Computed values

DFT (r2SCAN) gives a (10-10) slab of Mg₅In in #189 (film thickness 4.8 Å) a work function of 3.69 eV.
r2SCAN+D3(BJ) gives a two-dimensional crystal of In₂TeSe in #8 (1L) an electron affinity of 4.07 eV.
PBE+D3(BJ) predicts that a two-dimensional crystal of Sn₄S₄Te₃Se in #156 (1L) (remark: doubtful) has a work function of 4.88 eV.
PBE+D3(BJ) predicts that Sr2CuO3 in Immm has a density of states within about 0.2 eV of the Fermi level of 0.123 states/eV per atom.
DFT (LDA) gives a (001) slab of rutile VO₂ in #136 (film thickness 5.6 Å) a work function of 5.07 eV. As measured, VO2 (P21/c) has a work function of 4.81 eV.
DFT-PBE predicts that a (001) slab of SrZrO₃ in #62 (film thickness 5.8 Å) has an electron affinity of 1.99 eV.
HSE06@PBE gives neutral V_N (site 1 of 4) in AlB₅N₆ in #146 (supercell of 48 atoms) a calculated widest gap near the Fermi level of 2.143 eV, a calculated gap between filled and empty levels of 1.207 eV, a net spin moment of the cell of 1 μB and a largest spin moment on one atom of 0.139 μB.
PBE+D3(BJ) gives a two-dimensional crystal of WSSe in #164 (2 layers thick) an electron affinity of 3.40 eV.
DFT-PBE gives a two-dimensional crystal of GaS an ionization energy of 6.22 eV.
MACE-MPA-0 (machine-learned potential) gives neutral Cᵢ in rutile-type RuO₂ (Ru-rich environment, 24 atoms per supercell) a formation energy of 2.49 eV.
DFT (LDA) gives a two-dimensional crystal of rhombohedral GeSe (2 layers thick) (remark: doubtful) an electron affinity of 4.82 eV. Experimentally, GeSe (Pnma) has an electron affinity of 4.27 eV (ionisation energy less the band gap).
hybrid DFT (HSE06) gives ScAlB₂N₄ in #6 a calculated band gap of 3.55 eV.